Simulation summary

At the PET-MAD-S 1.6 (machine-learned potential) level, trigonal ScYGaN₃ in P3m1 shows a volume of 12 Å³ per atom.

Experiment gives Nb3Sb (Pm-3n) a volume of 18.19 Å³/atom (diffraction). At the DFT (r2SCAN) level, cubic Nb₃Sb in Pm3̄n shows a volume of 18 Å³ per atom.

At the DFT-PBE level, tetragonal ScAlN₂ in P4̄m2 (-0.75% biaxial strain in the (100) plane) shows a volume of 12 Å³ per atom.

According to EAM (force field), trigonal PtAg₂ in P3̄m1 has a volume of 16 Å³ per atom.

When GaP (F-43m) is measured, the volume is 20.24 Å³/atom (diffraction). At the GFN1-xTB (tight binding) level, zinc-blende gallium monophosphide in F4̄3m shows a volume of 23 Å³ per atom.

Measurements on unstrained BaTe (Fm-3m) find a volume of 42.62 Å³/atom (diffraction). According to PET-OMat-S+D3(BJ) (machine-learned potential), rock-salt BaTe in Fm-3m (+1% biaxial strain in the (110) plane) has a volume of 43 Å³ per atom.

At the DFT (r2SCAN) level, trigonal InAlN₂ in P3m1 (-0.8% biaxial strain in the (0001) plane) shows a volume of 13 Å³ per atom.

At the DFT (LDA) level, cubic yttrium dialuminide in Fd3̄m shows a volume of 19 Å³ per atom.

Experimentally, unstrained BN (F-43m) has a volume of 5.91 Å³/atom (diffraction). At the non-SCC DFTB (tight binding) level, BN in F-43m (+2.4% uniaxial strain along [110]) shows a volume of 6 Å³ per atom.

In experiments on LaCu2 (P6/mmm) at ambient pressure, the volume is 20.76 Å³/atom (diffraction). According to DFT-PBEsol, hexagonal LaCu₂ in P6/mmm (at 10 GPa) has a volume of 18 Å³ per atom.

At the DFT-PBEsol level, AlBN2 in Pmc21 shows a volume of 8 Å³ per atom.

According to DFT (LDA), PbMgSeTe in R3m has a volume of 26 Å³ per atom.

At the DFT-PBEsol level, tetragonal GaAl₃N₄ in P4̄m2 (+1% uniaxial strain along [001]) shows a volume of 11 Å³ per atom.

At the DFT-PBEsol level, cubic Si₄GeC₃ in P4̄3m shows a volume of 13 Å³ per atom.

At the GFN1-xTB (tight binding) level, GeSi3 in P3m1 shows a volume of 23 Å³ per atom.

Experimentally, LaIrSi3 (I4mm) has a volume of 18.04 Å³/atom (diffraction). According to DFT-PBE, tetragonal LaIrSi₃ in I4mm has a volume of 18 Å³ per atom.

According to PBEsol+D3, tetragonal GaAlN₂ in P4/mmm (+2.4% biaxial strain in the (001) plane) has a volume of 9 Å³ per atom.

According to DFT (LDA), hexagonal Mo₂NP in P6̄m2 has a volume of 12 Å³ per atom.

According to DFT-PBEsol, tetragonal CaNi₂As₂ in I4/mmm has a volume of 16 Å³ per atom.

According to optB86b-vdW, rhombohedral W₃Re₂ in R3̄m has a volume of 15 Å³ per atom.